Simulation summary

We ran GGA-PBEsol on layered h-Al0.67Sc0.33N (constrained flat) with 18.8 cat.% Ca and charge-compensating nitrogen vacancies (6.25% of N sites) (stress-free, one quasi-random Al23Sc16Ca9N45 cell) (remark: not checked against measurements) and found that its lattice constant a is 3.548 Å and its lattice constant c is 4.454 Å.

We ran GGA-PBEsol on rutile TiO2 with 1 Sn for Ti in 8 formula units ((001) film at +2% biaxial strain, space group P1, the ideal rutile cell's axes a ≤ b) (remark: not checked against measurements) and found that its lattice constant a is 4.715 Å, its lattice constant b is 4.715 Å, its lattice constant c is 2.942 Å, its volume per formula unit is 32.71 Å³ and its largest deviation of a cell angle from 90° is 0.3 degrees.

We ran r2SCAN+rVV10 on In-doped wurtzite GaN with In on 16.7% of cation sites ((0001) film at -3% biaxial strain, one quasi-random Ga40In8N48 cell) (remark: not checked against measurements) and found that its lattice constant a is 3.139 Å and its lattice constant c is 5.348 Å.

We ran LDA on CaTiO3 (perovskite, 8 f.u. cell, 2 La in place of Ca, 2 Sc in place of Ti) (one quasi-random cell, stress-free, space group P1, pseudocubic axes a ≤ b ≤ c) (remark: not checked against measurements) and found that its lattice constant a is 3.822 Å, its lattice constant b is 3.834 Å, its lattice constant c is 3.838 Å and its volume per formula unit is 56.22 Å³.

We ran LDA on rock-salt Ga0.75Sc0.25N doped with 16.7 at.% Y (cation basis) (stress-free, one quasi-random Ga28Sc12Y8N48 cell) (remark: not checked against measurements) and found that its lattice constant a is 4.394 Å.

We ran GGA-PBEsol on zinc-blende aluminium phosphide (F-43m) and found that its lattice constant a is 5.471 Å. Experimentally, AlP (F-43m) has a = 5.467 Å.

We ran LDA on Ca-doped wurtzite ZnO with Ca on 25% of cation sites (stress-free, one quasi-random Zn36Ca12O48 cell) (remark: not checked against measurements) and found that its lattice constant a is 3.324 Å and its lattice constant c is 5.163 Å.

When Pca2₁ ZrO2 ((011) film at +2% biaxial strain) is calculated with r²SCAN (remark: not checked against measurements), the lattice constant a is 5.392 Å, the lattice constant b is 5.079 Å and the lattice constant c is 5.117 Å.

We ran GGA-PBEsol on TiO2 with a rutile-type crystal structure ((100) film strained 25% of the way to the lattice of IrO2, space group P42nm, the ideal rutile cell's axes) (remark: not checked against measurements) and found that its lattice constant a is 4.574 Å, its lattice constant b is 4.563 Å, its lattice constant c is 2.993 Å and its volume per formula unit is 31.24 Å³.

When rutile-phase TiO2 containing 2 Ga in place of Ti and 1 vacant O site per 8 formula units (lowest arrangement found, (001) film at 0% biaxial strain, space group Cm, the ideal rutile cell's axes a ≤ b) is calculated with r2SCAN+rVV10 (remark: not checked against measurements), the lattice constant a is 4.581 Å, the lattice constant b is 4.581 Å, the lattice constant c is 2.974 Å, the volume per formula unit is 31.19 Å³ and the largest deviation of a cell angle from 90° is 1.8 degrees.

When L12 LuGa3 is calculated with RPBE, the lattice constant a is 4.267 Å. Experimentally, it has a = 4.19 Å (Cu3Au type).

When Mg-doped wurtzite ZnO with Mg on 75% of cation sites (stress-free, one quasi-random Mg36Zn12O48 cell) is calculated with r²SCAN (remark: not checked against measurements), the lattice constant a is 3.268 Å and the lattice constant c is 5.105 Å.

We ran GGA-PBEsol on Ta,N-codoped polar orthorhombic Hf0.5Zr0.5O2 (Pca2₁) with Ta on 3.12% of cation sites and N on 1.56% of anion sites (stress-free, one quasi-random Zr16Hf15TaO63N cell) (remark: not checked against measurements) and found that its lattice constant a is 5.241 Å, its lattice constant b is 5.030 Å and its lattice constant c is 5.055 Å.

When ZrRhP (Pnma) (axes b < a < c) is calculated with r²SCAN, the lattice constant a is 6.517 Å, the lattice constant b is 3.800 Å and the lattice constant c is 7.407 Å.

We ran GGA-PBEsol on zinc blende AlN with Ca on 25% of the cation sites and Ta on 12.5% of the cation sites (stress-free, one quasi-random Al30Ca12Ta6N48 cell) (remark: not checked against measurements) and found that its lattice constant a is 4.625 Å.

We ran r²SCAN on SrAu2Ge2 (I4/mmm) and found that its lattice constant a is 4.543 Å and its lattice constant c is 10.391 Å. In experiments on it, a = 4.51, c = 10.35 Å (ThCr2Si2 type, X-ray diffraction).

We ran LDA on layered hexagonal (held flat) GaN with Mg on 8.33% of the cation sites and Zr on 8.33% of the cation sites (stress-free, one quasi-random Ga40Mg4Zr4N48 cell) (remark: not checked against measurements) and found that its lattice constant a is 3.340 Å and its lattice constant c is 4.621 Å.

We ran GGA-PBEsol on wurtzite-structure Al0.67Sc0.33N with 6.25% cation-site occupancy by germanium and 2.08% charge-compensating metal-site vacancies (stress-free, one quasi-random Al28Sc16Ge3N48 cell) (remark: not checked against measurements) and found that its lattice constant a is 3.274 Å and its lattice constant c is 4.985 Å.

When Mg+Hf co-substituted Al0.67Sc0.33N in the zinc blende structure (cation site fractions: Mg 8.33%, Hf 8.33%) (stress-free, one quasi-random Al24Sc16Hf4Mg4N48 cell) is calculated with r²SCAN (remark: not checked against measurements), the lattice constant a is 4.614 Å.

When Hf0.5Zr0.5O2:Si (Pca2₁, Si on 3.12% of cation sites) (stress-free, one quasi-random Zr16Hf15SiO64 cell) is calculated with r2SCAN+rVV10 (remark: not checked against measurements), the lattice constant a is 5.244 Å, the lattice constant b is 5.022 Å and the lattice constant c is 5.061 Å.

When the 180° domain wall on (21-30) in wurtzite Al0.870B0.130N (an IDB* with a kink every 2½ cells, whose step moves those kinks, one random arrangement of 216 sites) is calculated with r2SCAN+rVV10, the lattice constant a (of a single domain) is 3.041 Å and the lattice constant c (of a single domain) is 4.871 Å.

We ran r2SCAN+rVV10 on polar orthorhombic (Pca21) HfO2 with Cr on 18.8% of the cation sites and compensating vacancies on 4.69% of the O sites (stress-free, one quasi-random Hf26Cr6O61 cell) (remark: not checked against measurements) and found that its lattice constant a is 5.176 Å, its lattice constant b is 4.998 Å and its lattice constant c is 5.021 Å.

We ran r²SCAN on wurtzite-structure AlN containing 8.33 at.% zinc and 8.33 at.% hafnium relative to total cations ((0001) film at 0% biaxial strain, one quasi-random Al40Zn4Hf4N48 cell) (remark: not checked against measurements) and found that its lattice constant a is 3.166 Å and its lattice constant c is 5.016 Å.

When Mg/Hf co-substituted AlN in the layered hexagonal phase, kept flat, with cation-site fractions of 16.7% and 16.7%, respectively (stress-free, one quasi-random Al32Mg8Hf8N48 cell) is calculated with r2SCAN+rVV10 (remark: not checked against measurements), the lattice constant a is 3.411 Å and the lattice constant c is 4.278 Å.